Computed values

formula  space group  method  average volume per atom [Å³/atom]  measured
NiTi2  Fm-3m  GGA-PBEsol  16.0  NiTi2 (Fd-3m): volume 14.94 Å³/atom (diffraction)
CdZnAsBr  R3m  GGA-PBEsol  28.2  -